PBE+D3(BJ) predicts that WSSe (R3m) has a volume of 18.5 Å³/atom.
PBEsol predicts that L10 AuAg (P4/mmm) has a calculated band gap of 0.00 eV.
PBE gives NbZrN2 (P4/mmm) (+1.2% isotropic strain within the (001) plane) (remark: doubtful) an energy relative to the unstrained cell of 5.972 meV/atom.
LAK predicts that Sn2In3CuAg2 (Pm) (remark: doubtful: it includes the strain energy of another functional's geometry) has an energy of formation of 0.18 eV/atom.
In the lab, unstrained Na2CO3 (C2/m) shows a volume of 11.56 Å³/atom (295 K, diffraction). PBEsol gives Na2CO3 (C2/m) (-1.5% biaxial strain in the (001) plane) a volume of 11.3 Å³/atom.
When unstrained Ti2ThO6 (brannerite (monoclinic), C2/m) is measured, the highest zone-centre phonon is 765 cm⁻¹ (ceramic, Raman spectroscopy). r2SCAN gives Ti2ThO6 (C2/c) (+1% uniaxial deformation along [010]) (remark: without LO-TO splitting) a top optical phonon of 733 cm-1.
PBEsol+D3 predicts that MgCuO2 (P-6m2) (remark: doubtful: a missing or small moment may come from starting with too little spin, or none) has a density of states within about 0.2 eV of the Fermi level of 0.453 states/eV per atom and a mean Fermi velocity of 2.880 10⁵ m/s.
When unstrained Re3B (Cmcm) is measured, the volume is 12.21 Å³/atom (diffraction). PET-MAD-S 1.6 (machine-learned potential) predicts that Re3B (Cmcm) (-0.5% uniaxial deformation along [100]) has a volume of 12.4 Å³/atom.